crystal	symmetry	system	measured	functional	remark	ρ(300 K) [uOhm cm]
Hf2TaIn intermetallic	P4/mmm, No. 123	-	-	r2SCAN	doubtful	49.3
Nb2TaMo intermetallic	C2/m, No. 12	constrained to the Nb2WMo lattice	-	PBEsol	-	10.7
KNi2Se2	I4/mmm	at 8 GPa	KNi2Se2 (I4/mmm) at ambient pressure: resistivity = 350 μΩ cm (polycrystal, 295 K)	PBEsol	-	73.9
YCuIn5 intermetallic	P4/mmm, No. 123	-	-	PBEsol	-	16.5
RuNi2Cu intermetallic	P-6m2, No. 187	uniaxial strain ε = -2.25% along [1-100]	-	r2SCAN	-	9.7
Ta2AuZn intermetallic	P4/mmm, No. 123	-	-	r2SCAN	doubtful	17.4
CaYAgZn intermetallic	F-43m, No. 216	-	-	r2SCAN	-	21.0
BaCaCu intermetallic	I4mm, No. 107	-	-	r2SCAN	-	41.1
ZrTiSi2	Pmc21	-	-	r2SCAN	-	22.8
MoTaCN	P31m, No. 157	-	-	r2SCAN	doubtful	49.6
Pt2Al	Fm-3m	-	-	PBEsol	-	3.0
calcium iridium boride CaIr2B2	Fddd, No. 70	-	-	r2SCAN	-	32.1
zirconium molybdenum boride Zr2MoB6	P6/mmm, No. 191	-	-	r2SCAN	-	21.3
barium yttrium nickel silicide BaYNi2Si2	P4mm, No. 99	-	-	PBEsol	-	48.5
tantalum titanium germanide TaTiGe	P-62m, No. 189	-	-	PBEsol	doubtful	122.4
Li2RhSb	F-43m	-	-	r2SCAN	doubtful: two programs disagree under PBEsol	15.7